HSE06+D3 gives CsLu7S11 (space group Cmce) a calculated band gap Eg of 2.73 eV.

r2SCAN+rVV10, corrected for spin-orbit coupling predicts that Ba₄LiO₁₂Ta₃ (space group P6₃mc, no. 186) has a formation enthalpy of -3.31 eV per atom.

PBE gives BiErO₉W₂ (space group Pnma, no. 62) a cell volume per atom of 14.0 Å^3/atom. As measured, it has a volume of 13.79 Å³/atom (293 K, diffraction).

r²SCAN predicts that monticellite (CaMgSiO4) (space group Pnma) has a bulk elastic modulus of 111 GPa. Experiment gives it a bulk modulus of 113 GPa (monticellite, 300 K).

PBEsol predicts that Cu₆La₄MnS₁₀ (space group P1̄, no. 2) has a formation enthalpy of -1.23 eV per atom.

PBE+D3 predicts that Y3Ga5O12 (space group Ia-3d) has a formation enthalpy of -2.62 eV per atom.

BEEF-vdW gives GeLi₂O₃ (space group Cmc2₁, no. 36) a formation enthalpy of -2.01 eV per atom.

G₀W₀@r2SCAN predicts that ISbTe (space group C2/m, no. 12) (cell and ions relaxed in r2SCAN+rVV10) has a calculated direct gap Eg^dir of 1.80 eV.

RPA gives rock-salt OSr (structure relaxed at the r²SCAN level) a bulk elastic modulus of 95 GPa. Experiment gives it a bulk modulus of 91.2 GPa.

PBE+D3 gives La₃Se₄ (space group I4̄3d, no. 220) a formation enthalpy of -2.08 eV per atom. As measured, it has a formation enthalpy of -1340 kJ/mol (298 K).

HSEsol gives KZn4(BO3)3 (space group P2/c) a calculated direct gap Eg^dir of 4.76 eV.

optB88-vdW gives KO₈W₂Yb (space group C2/c, no. 15) a cell volume per atom of 13.1 Å^3/atom.